compound & space group & system & method & remark & result & observed \\
\hline
MgMnO2 & R-3m & - & PBEsol & not the ground state & lowest Γ-point phonon frequency excluding acoustic modes (imaginary reported as negative) 153.6 cm⁻¹ & - \\
PbSnO₂ & - & freestanding sheet, uniaxial strain ε_yy = +1%, y in-plane and ⊥ shortest lattice vector & PBE & - & strain-induced change in total energy 0.103 meV atom⁻¹; 2D uniaxial stress σ (positive in tension) 0.099 N/m & - \\
K₃TaO₈ & I4̄2m & (001) in-plane biaxial strain of +0.75% & LDA & - & directionally averaged hole effective mass (harmonic mean) 3.607 m_e & - \\
Hf₂Au & I4/mmm & (001) in-plane biaxial strain of +3% & revPBE & - & mean density of states in a window of roughly ±0.2 eV centred on E_F 0.471 states/eV per atom; mean Fermi speed 3.951 10⁵ m/s; strain-induced change in total energy 17.57 meV atom⁻¹; mean biaxial stress (tension positive) 4.356 GPa & - \\
Hf2TiO6 & P-3m1 & on the lattice of Hf2ZrO6 & PBEsol & - & nearest-neighbor distance averaged over all atoms 2.144 Å; mean distance between the titanium site and the 8 closest atoms 2.138 Å & - \\
rocksalt GaN & - & (001) in-plane biaxial strain of -4.5% & LDA & - & calculated E_g 0.20 eV & unstrained GaN (hexagonal, P63mc): band gap 3.36 eV (300 K) \\
κ-Co3AlC & Pm-3m & +4.5% shear strain between [110] and [001] & r2SCAN & - & strain-induced change in total energy 6.271 meV atom⁻¹; shearing stress (τ) 4.445 GPa & - \\
Zr₃Cl₄F₂ & - & freestanding sheet, ΔL/L_0 = +1.5% along the in-plane direction orthogonal to a shortest lattice vector, other dimensions clamped & PW91 & - & calculated minimum direct band gap 1.246 eV & - \\
Ga5As4Sb & Cm & - & PBEsol & - & cell volume per atom 23.8 Å³ per atom & - \\
SrSnS3 & P63mc & - & MACE-MPA-0 (machine-learned potential) & without LO-TO splitting & highest-frequency Γ mode without LO–TO splitting 329 cm⁻¹ & - \\
InGaTe₂ & R3̄m & - & PET-OMat-S (machine-learned potential) & - & cell volume per atom 28.8 Å³ per atom & - \\
Co₄HfZrSi₄ & P4/mmm & ε_[110] = +3.6%, uniaxial & PET-OMat-S (machine-learned potential) & - & cell volume per atom 13.7 Å³ per atom & - \\
GaNbSe4 & P2/m & +1.6% biaxial strain in the (100) plane & PBE+D2 & - & mean density of states in a window of roughly ±0.2 eV centred on E_F 0.355 states/eV per atom & - \\
PdPt₃Si₄ & Amm2 & - & MACE-MPA-0 (machine-learned potential) & - & lowest Γ-point phonon frequency excluding acoustic modes (imaginary reported as negative) 76.80 cm⁻¹ & - \\
CdHg3S2Se2 & P3m1 & - & Stillinger-Weber (force field) & - & C44 21.75 GPa & - \\
WTeMoO₉ & P2/m & - & PBE & - & enthalpy of formation -1.40 eV per atom & - \\
LiRh & P6̄m2 & (0001) in-plane biaxial strain of -2% & LDA & - & calculated E_g 0.00 eV & unstrained LiRh (P-6m2): band gap 0 eV (a metal, no gap) \\
Ti₂AgCu & P4mm & - & PET-OMat-S (machine-learned potential) & - & cell volume per atom 15.8 Å³ per atom & - \\
3C-SiC & - & (110) in-plane biaxial strain of -3% & GFN1-xTB (tight binding) & - & strain-induced change in total energy 30.65 meV atom⁻¹; mean biaxial stress (tension positive) -15.02 GPa & - \\
TaV₂WO₈ & Cmm2 & - & PBE & not the ground state; doubtful: it includes the strain energy of another functional's geometry & enthalpy of formation -2.36 eV per atom & - \\
alpha-PbO2-type SnO₂ & Pbcn & ε_[100] = -1.5%, uniaxial & r2SCAN & - & static dielectric constant 11.6 & unstrained SnO2 (cassiterite, P42/mnm): static permittivity 14 (natural mineral, dielectric-liquid separation method) \\
MoAg₆ & Fm3̄m & - & PBEsol & - & net spin moment 0.58 μB/atom & - \\
FeTaS₄ & P6̄m2 & (0001)-plane biaxial strain: +3%, cell clamped out of plane & PBE+D3(BJ) & - & net spin moment 0.26 μB/atom & - \\
Cd₇SSe₂Te₄ & Cm & (001) in-plane biaxial strain of -0.8% & PBE & - & length of lattice vector a 32.12 Å; unit cell dimension b 4.492 Å; unit-cell edge length c 6.442 Å; ρ 5.420 g/cm3; nearest-neighbor distance averaged over all atoms 2.702 Å; minimum first-shell distance around S 2.577 Å & - \\
SrCdBiF & P4/nmm & - & LDA & - & electron effective mass 0.09 m_e & - \\
Co₄Ag₃Al₇ & P3m1 & - & r2SCAN & - & mean density of states in a window of roughly ±0.4 eV centred on E_F 0.420 states/eV per atom; spin polarization near the Fermi level -31.41 %; maximum site-projected spin moment 1.624 μB & - \\
In₃ScN₄ & P4̄3m & - & GW (G0W0@PBEsol) & - & calculated minimum direct band gap 1.581 eV & - \\
CdZnS2 & Ima2 & -4.5% biaxial strain in the (100) plane, other dimensions held & Stillinger-Weber (force field) & - & strain-induced change in total energy 56.39 meV atom⁻¹; mean biaxial stress (tension positive) -10.11 GPa & - \\
Mg₃SnSe₂Te₂ & Pmmm & ε_[001] = +0.75%, uniaxial & PBEsol & - & mean density of states in a window of roughly ±0.2 eV centred on E_F 0.069 states/eV per atom; strain-induced change in total energy 0.339 meV atom⁻¹; longitudinal stress in uniaxial tension (+) or compression (−) 0.590 GPa & - \\
BaTiTe₂H₂ & Pmm2 & - & GLLB-SC & - & directionally averaged hole effective mass (harmonic mean) 0.359 m_e & - \\
InGaS₂ & R3m & - & r2SCAN+rVV10 & without LO-TO splitting & highest-frequency Γ mode without LO–TO splitting 331 cm⁻¹ & - \\
Pb₃Si₅Ge₈ & Pmm2 & - & PBE & - & ρ 5.408 g/cm3; nearest-neighbor distance averaged over all atoms 2.514 Å; length of lattice vector a 4.129 Å; unit cell dimension b 8.336 Å; unit-cell edge length c 11.98 Å; mean distance between the lead site and the 4 closest atoms 2.709 Å & - \\